Al3InGa2As2P4 in C2; HSE06 hybrid DFT; frequency of the highest optical mode at Γ in the computed cell: 438.0 cm^-1; mixing enthalpy with respect to I-4m2 In2GaAsP2 and I-4m2 Al2GaAsP2: 3.308 meV per atom
Y2Ag2ZnHgGa4 in C222; PET-OMat-S (machine-learned potential) (remark: without LO-TO splitting); highest Γ-point phonon frequency: 255 cm^-1
B2NP in P-4m2; DFT-LDA (remark: doubtful: it includes the strain energy of another functional's geometry); E_form: -0.6 eV/atom
spinel cadmium gallium oxide in Fd-3m; HSE06 hybrid DFT; calculated energy band gap: 3.4 eV [experiment: band gap = 3.5 eV (powder, diffuse reflectance)]
ordered Cd0.25Hg0.5Zn0.25Te0.25S0.75 in Amm2; DFT (PBEsol); calculated energy band gap: 0.0 eV
Ir4Co in R-3m; vdW-DF2; density of states N(E) averaged over approximately E_F ± 0.2 eV: 1.037 states/eV per atom; spin polarisation in the vicinity of the Fermi level: -11.67 %; largest local spin magnetic moment μ_spin: 1.532 μB
InGaAlAs3 in C2221; DFT (PBEsol) (remark: without LO-TO splitting); highest Γ-point phonon frequency: 355 cm^-1
YAuAgAl in Imm2; HSE06 hybrid DFT; calculated energy band gap: 0.0 eV
MgTlO6I in P312; vdW-DF-cx; volume per atom: 13 Å3/atom
moganite (silicon dioxide), +1.5% biaxial strain in the (010) plane; r2SCAN meta-GGA (remark: without LO-TO splitting); highest Γ-point phonon frequency: 1204 cm^-1 [experiment: unstrained SiO2 (rutile (stishovite), P42/mnm): highest zone-centre phonon = 967 cm⁻¹ (Raman scattering)]
NbW2Mo5 in I4/mmm; PET-OMAD-S (machine-learned potential); bulk modulus B: 256 GPa
Mg4GeSe5 in I4/m, +0.5% biaxial strain in the (001) plane; DFT-LDA; volume per atom: 20 Å3/atom